Compound; Symmetry; System; Theory; Remark; Highest zone-center phonon frequency [cm⁻¹]; experimental value
Rb2TiBr6; I4/m; on the lattice of Rb2ZrBr6; r2SCAN meta-GGA; without LO-TO splitting; 251; -
ZrRh2Cu; Fm-3m; -; DFT (PBEsol); without LO-TO splitting; 185; -
Hg4CdSe2Te3; No. 44; -; Stillinger-Weber (force field); without LO-TO splitting; 229; -
Ca4PSbO; No. 107; -; SevenNet-0 (machine-learned potential); without LO-TO splitting; 304; -
MgGa2SnN4; Pmm2; -; DFT-LDA; without LO-TO splitting; 698; -
CrFe2ZnN; No. 123; -; DFT (PBEsol); without LO-TO splitting; 617; -
hexagonal molybdenum phosphide; -; -1.5% biaxial strain in the (11-20) plane; HSE06 hybrid DFT; without LO-TO splitting; 438; unstrained MoP (P-6m2): highest zone-centre phonon = 409 cm⁻¹ (single crystal, Raman at room temperature)
BaCoAsO6; No. 149; -; DFT (PBEsol); without LO-TO splitting; 692; -
TlNbO4; No. 13; -; HSE06 hybrid DFT; without LO-TO splitting; 799; -
MoSTe; Cm; +1.5% uniaxial strain along [010]; rVV10; without LO-TO splitting; 383; -
TaNi2In; No. 225; -; r2SCAN meta-GGA; without LO-TO splitting; 198; -
aluminium selenide; No. 9; +1% biaxial strain in the (001) plane; DFT (PBEsol); without LO-TO splitting; 414; -
Sc2IrSn; No. 123; -; DFT (PBEsol); without LO-TO splitting; 271; -
HgB2C8N8; No. 164; -; rVV10; without LO-TO splitting; 2264; -
Cd3Hg2Se5; R3m; -0.5% biaxial strain in the (10-10) plane; PET-OMat-S (machine-learned potential); without LO-TO splitting; 179; -
InSbSSe2; No. 156; +3% shear strain between [11-20] and [1-100]; r2SCAN+D3(BJ); without LO-TO splitting; 235; -
zinc-blende SiGe; -; -; DFT (PBEsol); without LO-TO splitting; 407; Si0.5Ge0.5 (diamond-type random alloy, Fd-3m): highest zone-centre phonon = 490 cm⁻¹ (film, 300 K, Raman scattering)
TaW2Ti; C2/m; -; HSE06 hybrid DFT; without LO-TO splitting; 262; -
Cd2Zn2SeTe3; R3m; -; DFT (PBEsol); without LO-TO splitting; 195; -
ZrTeS4; No. 10; -; rVV10; without LO-TO splitting; 302; -
AuSi; No. 62; -; r2SCAN meta-GGA; without LO-TO splitting; 328; -
FrKF2; No. 166; -; r2SCAN meta-GGA; without LO-TO splitting; 240; -
iodine bromide; No. 63; on the lattice of ICl; rVV10; "doubtful: it relaxed to a cell whose proportions differ from the given one's by over 8%; without LO-TO splitting"; 185; -
Pb3SnS2Te2; No. 156; at 6 GPa; DFT (PBEsol); without LO-TO splitting; 306; -
VPt3; No. 221; +2% uniaxial strain along [111]; r2SCAN meta-GGA; without LO-TO splitting; 187; -
IrSi2; I4/mcm; -; HSE06 hybrid DFT; without LO-TO splitting; 489; -
NiAs-type aluminium phosphide; -; at 8 GPa; DFT (PBEsol); without LO-TO splitting; 466; -
Ag2GeSiSe4; No. 42; -; SevenNet-l3i5 (machine-learned potential); without LO-TO splitting; 386; -
Ti2CO; No. 160; -; DFT (PBEsol); without LO-TO splitting; 714; -
ZrAgGa2; No. 123; at 1.5 GPa; r2SCAN meta-GGA; without LO-TO splitting; 227; -
thallium tantalum selenide; No. 217; on the lattice of Tl3TaS4; DFT (PBEsol); without LO-TO splitting; 278; -
hafnium trisulfide; No. 11; +1% uniaxial strain along [100]; PET-OMat-S+D3(BJ) (machine-learned potential); without LO-TO splitting; 517; unstrained HfS3 (P21/m): highest zone-centre phonon = 525 cm⁻¹ (Bu diatomic S-S stretch, infrared transmission)